* intermetallic MgTiPdIn (F-43m): r²SCAN density of states within about 0.2 eV of the Fermi level 0.511 states/eV per atom, mean Fermi velocity 4.032 10⁵ m/s, Drude plasma energy (mean over directions) 4.046 eV, resistivity times mean free path, ρλ (mean over directions) 14.18 10⁻¹⁶ Ω m²
* NbNi2Al3 (P4/mmm): LDA density of states within about 0.2 eV of the Fermi level 0.404 states/eV per atom
* intermetallic KSrMg4 (F-43m): mBEEF (remark: doubtful) density of states within about 0.2 eV of the Fermi level 0.735 states/eV per atom
* intermetallic W4Ag (I4/m): MS-PBEl (remark: doubtful: the average over energy may be far from the value at the Fermi level itself, and can even change the other way) density of states within about 0.2 eV of the Fermi level 0.736 states/eV per atom
* L12 YPd3: GGA-PBEsol density of states within about 0.2 eV of the Fermi level 0.580 states/eV per atom, mean Fermi velocity 4.077 10⁵ m/s, Drude plasma energy (mean over directions) 4.678 eV, resistivity times mean free path, ρλ (mean over directions) 13.51 10⁻¹⁶ Ω m²
* intermetallic NbW5V2 (I4/mmm): LDA density of states within about 0.2 eV of the Fermi level 0.501 states/eV per atom
* In4BP4Sb (R3m), under 3 GPa: optPBE-vdW (remark: doubtful) density of states within about 0.2 eV of the Fermi level 0.149 states/eV per atom
* TiB (I41/amd): GGA-PBEsol density of states within about 0.2 eV of the Fermi level 0.559 states/eV per atom
* η-AuSn4 (Ccce): LDA (VWN) density of states within about 0.2 eV of the Fermi level 0.452 states/eV per atom
* molybdenum bismuth arsenide (MoBiAs) (Cmc21): vdW-DF3-opt2 density of states within about 0.2 eV of the Fermi level 0.630 states/eV per atom
* intermetallic HfNbRh6 (P4/mmm): r2SCAN+SOC density of states within about 0.2 eV of the Fermi level 0.602 states/eV per atom
* hafnium indium selenide (HfInSe2) (R-3m): HSE density of states within about 0.2 eV of the Fermi level 0.361 states/eV per atom, mean Fermi velocity 6.707 10⁵ m/s
* intermetallic NbNi5 (F-43m), under 2 GPa: r²SCAN density of states within about 0.2 eV of the Fermi level 0.708 states/eV per atom
* vanadium rhodium carbide (V2RhC) (R-3m): GGA-PBEsol density of states within about 0.2 eV of the Fermi level 0.775 states/eV per atom, mean Fermi velocity 3.406 10⁵ m/s, shear modulus (Hill average) 121.8 GPa, Young's modulus (Hill average) 316.4 GPa, elastic constant C11 473.4 GPa, elastic constant C12 149.7 GPa
* Ca2Tl3Al (Cm): HSE12 density of states within about 0.2 eV of the Fermi level 0.343 states/eV per atom
* WMoPt2 (P4/mmm), on the lattice of WMoRh2: HSE density of states within about 0.2 eV of the Fermi level 0.593 states/eV per atom
* intermetallic RuIr (P4/mmm): WC density of states within about 0.2 eV of the Fermi level 0.888 states/eV per atom, mean Fermi velocity 7.142 10⁵ m/s
* intermetallic Mn2CoIn (P4mm): GGA-PBEsol (remark: doubtful) density of states within about 0.2 eV of the Fermi level 0.475 states/eV per atom, mean Fermi velocity 1.962 10⁵ m/s, spin polarisation near the Fermi level 12.95 %, shear modulus (Hill average) 72.03 GPa, Young's modulus (Hill average) 183.9 GPa, elastic constant C11 196.5 GPa
* hafnium gallium carbide (Hf2GaC) (R-3m): GGA-PBEsol density of states within about 0.2 eV of the Fermi level 0.273 states/eV per atom, mean Fermi velocity 6.103 10⁵ m/s, shear modulus (Hill average) 97.42 GPa, Young's modulus (Hill average) 239.5 GPa, elastic constant C11 315.1 GPa, elastic constant C12 69.98 GPa
* ZrHfS3Te (P3m1): HSE density of states within about 0.2 eV of the Fermi level 0.152 states/eV per atom
* intermetallic Hf2Ta2Al3 (P6/mmm): HISS density of states within about 0.2 eV of the Fermi level 0.367 states/eV per atom
* intermetallic PtNi (R-3m): HISS density of states within about 0.2 eV of the Fermi level 0.261 states/eV per atom, spin polarisation near the Fermi level 3.38 %, largest spin moment on one atom 1.199 μB [experiment: Ni0.5Pt0.5 (alloy, Fm-3m): ordered moment 0.28 μB (for Ni, magnetic diffuse neutron scattering)]
* intermetallic TaPt5 (Cmmm): HSE density of states within about 0.2 eV of the Fermi level 0.557 states/eV per atom
* rock-salt cadmium selenide, (001) biaxial strain, ε = -1%: r²SCAN density of states within about 0.2 eV of the Fermi level 0.148 states/eV per atom, energy relative to the unstrained cell 1.939 meV/atom, mean in-plane stress, positive in tension -1.383 GPa, mean Fermi velocity 3.154 10⁵ m/s